Simulation summary

PET-MAD-S 1.6+D3(BJ) (machine-learned potential) gives aluminum antimonide (remark: without LO-TO splitting) a highest Γ-point phonon frequency of 310 cm^-1. Experimentally, it has a highest zone-centre phonon of 319 cm⁻¹ (infrared reststrahlen reflectivity).
GGA-PBE predicts that Ag2AuCo in #25 has a density ρ of 12.03 g/cm^3, a mean nearest-neighbour distance of 2.798 Å, a length of lattice vector a of 2.799 Å, a b lattice parameter of 4.627 Å, a c of 5.028 Å and a mean distance between the cobalt site and the 12 closest atoms of 2.839 Å.